With r²SCAN, we obtain for PdCuAsSe (space group P4/nmm) a density of electronic states g(E) within roughly 0.2 eV on either side of the Fermi level of 0.321 states/eV per atom. Calculations on cadmium metaborate (space group Cccm) (-0.8% uniaxial deformation along [100]) with r²SCAN yield a mean atomic volume of 9 Å³ per atom. Calculations on TiPtS3Se (space group P3m1) with HSE06+D3(BJ) yield a computed band gap Eg of 0.6 eV. Calculations on delafossite copper aluminum oxide (space group R-3m) with PBEsol+DMFT yield a largest long-lived d-shell local moment in the paramagnetic state of 0.000 μ_B and a largest instantaneous d-electron local moment of 0.364 μ_B. With SevenNet-0 (machine-learned potential), we obtain for MgHg2ZnSe4 (space group R3m) (+0.8% uniaxial strain along [0001]) a strain energy Es of 0.311 meV/atom and a uniaxial normal stress (compression negative) of 0.446 GPa. With rev-vdW-DF2, we obtain for KInSe2 (space group P-3m1) (same cell size and shape as KScSe2) a computed band gap Eg of 1.2 eV. Experimentally, KInSe2 (C2/c) has a band gap of 2.71 eV (film, UV/visible spectroscopy). Calculations on TiSi3C4 (space group P-4m2) with GFN1-xTB (tight binding) yield a computed band gap Eg of 0.8 eV. With HSE, we obtain for MgSc2B6 (space group P6/mmm) a compression modulus of 186 GPa. With SCAN, we obtain for InAl2P2Sb (space group I-4m2) (at 4 GPa) a mean atomic volume of 24 Å³ per atom. With CHGNet 0.3.0+D3(BJ) (machine-learned potential), we obtain for lithium fluorosulfonate (space group C2/m) ((001) in-plane biaxial strain of -0.75%) a lowest zone-centre optic mode frequency (negative when imaginary) of 71.29 cm⁻¹. Calculations on MgCd2HgS4 (space group Pm) (+1.2% uniaxial deformation along [001]) with GGA-PBEsol (remark: doubtful) yield an ε(0) of 11. Calculations on Nb2CSb (space group R-3m) with GGA-PBEsol yield a lowest zone-centre optic mode frequency (negative when imaginary) of 91.48 cm⁻¹, an ab-plane electron-phonon resistivity at room temperature of 33.66 μΩ cm, a phonon contribution to the c-axis resistivity at room temperature of 37.87 μΩ cm, an electron-phonon coupling parameter of 0.803 and a mean free path of electrons at room temperature of 3.036 nm. Calculations on Zr2MoAg (space group P4/mmm) with GGA-PBEsol yield a compression modulus of 133 GPa. Calculations on HfSnO4 (space group P2/c) with GGA-PBEsol (remark: without LO-TO splitting) yield a top zone-centre optical mode of 767 cm⁻¹. Calculations on BaHfIrAl (space group F-43m) with HSE (remark: doubtful: two programs disagree under PBEsol) yield an index of refraction at 193 nm of 1.661 and an extinction coefficient at 193 nm of 2.132. Calculations on ZrAgZn2 (space group Fm-3m) with GGA-PBEsol yield an elastic stiffness c44 of 62.35 GPa, a VRH Poisson's ratio of 0.331, a longitudinal wave speed cL in a polycrystal of 4.627 km/s, a polycrystalline transverse sound velocity of 2.327 km/s and a Debye temperature from elastic constants of 306.9 K. Calculations on In4Al2AsBi5 (space group P3m1) with PET-MAD-S 1.6 (machine-learned potential) yield a compression modulus of 41 GPa. With r2SCAN+D3(BJ)-ATM, we obtain for Ba2CuO2F (space group R-3m) an effective mass of electrons of 1.13 m_0. With r2SCAN+rVV10, we obtain for Sn2GeSSe5 (space group P3m1) a lowest zone-centre optic mode frequency (negative when imaginary) of 18.41 cm⁻¹. With LDA, we obtain for orthorhombic antimony trisulfide (+2% uniaxial deformation along [001]) a strain energy Es of 1.501 meV/atom and a uniaxial normal stress (compression negative) of 1.012 GPa. With HSE, we obtain for Ti3PtN (space group Pm-3m) (same cell size and shape as Cr3PtN) (remark: without LO-TO splitting) a top zone-centre optical mode of 952 cm⁻¹. Calculations on Pb4CGe3 (space group P-4m2) with MS2 yield a density of electronic states g(E) within roughly 0.2 eV on either side of the Fermi level of 0.247 states/eV per atom. Calculations on rock-salt YN (space group Fm-3m) (-1.5% uniaxial strain along [001]) with HISS yield a computed direct band gap of 2.046 eV, a strain energy Es of 3.350 meV/atom and a uniaxial normal stress (compression negative) of -5.073 GPa. In experiments on unstrained YN (Fm-3m), the smallest direct gap is 1.45 eV (powder, optical absorption edge). Calculations on YHf2N3 (space group P-3m1) with HSE yield a density of electronic states g(E) within roughly 0.2 eV on either side of the Fermi level of 0.209 states/eV per atom, a modulus of rigidity (Hill average) of 173.0 GPa, an aggregate Young's modulus Y (VRH) of 419.8 GPa, an elastic stiffness c11 of 463.9 GPa, an elastic stiffness c12 of 125.7 GPa and an elastic stiffness c13 of 140.1 GPa.